Simulation summary

Crystal & Symmetry & System & Method & Remark & Result & experiment \\
\hline
Mo & Im-3m, No. 229 & at a pressure of 10 GPa & vdW-DF-C09 & - & electronic density of states near the Fermi level (within about 0.2 eV) 0.616 states/eV per atom; average vF 8.223 10⁵ m/s & - \\
AlBN2 & P3m1, No. 156 & under biaxial strain of -2.4% in the (10-10) plane & DFT (PBE) & - & elastic strain energy 15.82 meV/atom; mean in-plane stress σ∥ (positive = tensile) -11.79 GPa & - \\
Mo2WNb & Fm-3m, No. 225 & - & DFT (PBE) & without LO-TO splitting & highest optical phonon frequency at Γ 243 1/cm & - \\
cubic NbC & - & at a pressure of 3 GPa & DFT (PBEsol) & - & atomic volume 10.9 Å3/atom & NbC (Fm-3m) at ambient pressure: volume 11.16 Å³/atom (diffraction) \\